Calculated properties

Q: What does MACE-MPA-0 (machine-learned potential) give for Sc2IrCu (Fm-3m) (remark: without LO-TO splitting)?
A: The highest zone-center phonon frequency is 210 cm⁻¹.

Task: estimate the r2SCAN meta-GGA result for NbIrCo (P63/mmc) (remark: without LO-TO splitting).
Answer: highest zone-center phonon frequency 247 cm⁻¹

Task: estimate the HSE06 hybrid DFT result for tetragonal WO3 (P4/ncc) (+3% strain along [110], no Poisson relaxation) (remark: doubtful; without LO-TO splitting).
Answer: highest zone-center phonon frequency 1095 cm⁻¹

Q: What does r2SCAN meta-GGA give for RbLiBr2 (R-3m) (remark: without LO-TO splitting)?
A: The highest zone-center phonon frequency is 245 cm⁻¹.

Q: What does r2SCAN meta-GGA give for La3AlO (Pm-3m) (remark: without LO-TO splitting)?
A: The highest zone-center phonon frequency is 353 cm⁻¹.

Task: estimate the DFT (PBEsol) result for In4Sb3P (Cm) ([001] axis strained uniaxially by -1%) (remark: without LO-TO splitting).
Answer: highest zone-center phonon frequency 284 cm⁻¹

Task: estimate the DFT (PBEsol) result for InAl4N2As3 (I-4m2) (on the lattice of GaAl4N2As3) (remark: without LO-TO splitting).
Answer: highest zone-center phonon frequency 533 cm⁻¹

Task: estimate the r2SCAN meta-GGA result for Mn2Co (P-3m1) (remark: doubtful; without LO-TO splitting).
Answer: highest zone-center phonon frequency 316 cm⁻¹

Q: What does r2SCAN meta-GGA give for Cs2HgSnSe4 (I-4) (remark: without LO-TO splitting)?
A: The highest zone-center phonon frequency is 228 cm⁻¹.

Task: estimate the PET-OMAD-S (machine-learned potential) result for Ba3SSe2 (Immm) (remark: without LO-TO splitting).
Answer: highest zone-center phonon frequency 173 cm⁻¹

Q: What does PET-MAD-S 1.6 (machine-learned potential) give for HgGa4P4Se (R3m) (remark: without LO-TO splitting)?
A: The highest zone-center phonon frequency is 374 cm⁻¹.

Q: What does r2SCAN meta-GGA give for CdTl4P4S (R3m) (at 1 GPa) (remark: without LO-TO splitting)?
A: The highest zone-center phonon frequency is 314 cm⁻¹.

Task: estimate the DFT (PBEsol) result for InGaP2 (R3m) (keeping the InGaAs2 lattice) (remark: without LO-TO splitting).
Answer: highest zone-center phonon frequency 318 cm⁻¹
Experiment gives unstrained InGaP2 (alloy, F-43m) a highest zone-centre phonon of 372 cm⁻¹ (infrared transmission).

Q: What does DFT (PBEsol) give for Sc2CdGa3 (P3m1) (remark: without LO-TO splitting)?
A: The highest zone-center phonon frequency is 242 cm⁻¹.

Q: What does HSE06+D3(BJ) give for beta-SeO2 (Pmc21) ((001) biaxial strain, ε_∥ = +1.6%, ε_⊥ = 0) (remark: without LO-TO splitting)?
A: The highest zone-center phonon frequency is 967 cm⁻¹.

Q: What does r2SCAN meta-GGA give for HgAlTeI (P3m1) (remark: without LO-TO splitting)?
A: The highest zone-center phonon frequency is 421 cm⁻¹.

Q: What does DFT (PBEsol) give for Ba4Ge3O10 (I4/mmm) ([110] axis strained uniaxially by +1.5%) (remark: without LO-TO splitting)?
A: The highest zone-center phonon frequency is 604 cm⁻¹.

Q: What does DFT (PBEsol) give for InGa3P3Sb (Pm) (remark: without LO-TO splitting)?
A: The highest zone-center phonon frequency is 342 cm⁻¹.

Q: What does DFT (PBEsol) give for YPd2Al (P63/mmc) (at 9 GPa) (remark: without LO-TO splitting)?
A: The highest zone-center phonon frequency is 327 cm⁻¹.

Q: What does r2SCAN meta-GGA give for RbMgSbI6 (P312) (remark: without LO-TO splitting)?
A: The highest zone-center phonon frequency is 208 cm⁻¹.

Q: What does HSE06+D3 give for ScSBr (C2/m) (remark: without LO-TO splitting)?
A: The highest zone-center phonon frequency is 345 cm⁻¹.

Q: What does PET-OMat-S (machine-learned potential) give for Au3Sn6BiSb2 (C2/m) ([001] axis strained uniaxially by +1.5%) (remark: without LO-TO splitting)?
A: The highest zone-center phonon frequency is 119 cm⁻¹.

Task: estimate the MACE-MPA-0 (machine-learned potential) result for AlIn3Ge2S2 (C2) (remark: without LO-TO splitting).
Answer: highest zone-center phonon frequency 319 cm⁻¹

Task: estimate the DFT-LDA result for PbSe2 (Pa-3) (+1.2% equibiaxial strain in (111)) (remark: without LO-TO splitting).
Answer: highest zone-center phonon frequency 260 cm⁻¹